Simulation summary

## AsGa$_{2}$P (P$\bar{4}$m2)
hybrid DFT (HSE06) results
theoretical band gap E$_{g}$: 2.09 eV
measured: AsGa2P (alloy, F-43m): band gap 2.0 eV (300 K)

## Ge3Si5 (Cm), +1% uniaxial strain along [100]
GFN1-xTB (tight binding) results
average volume per atom: 23.0 Å³ per atom

## Ba$_{2}$O$_{6}$TiZr (Pmm2), -0.5% (010) biaxial strain
vdW-DF-cx results
remark: doubtful
hole effective mass m$_{h}$* harmonically averaged over directions: 1.253 m_0

## eta-AuSn$_{4}$ (Ccce), +0.5% (001) biaxial strain
LDA+SOC results
density of electronic states g(E) within roughly 0.2 eV on either side of the Fermi level: 0.460 states/eV per atom